Q: What does PBE give for ordered Si0.5Ge0.5 [Pmna, No. 53] (+4.5% [100]/[010] shear strain) (remark: without LO-TO splitting)?
A: The highest Γ-point phonon frequency is 477 cm-1.
In the lab, Si0.5Ge0.5 (diamond-type random alloy, Fd-3m) shows a highest zone-centre phonon of 490 cm⁻¹ (film, 300 K, Raman scattering).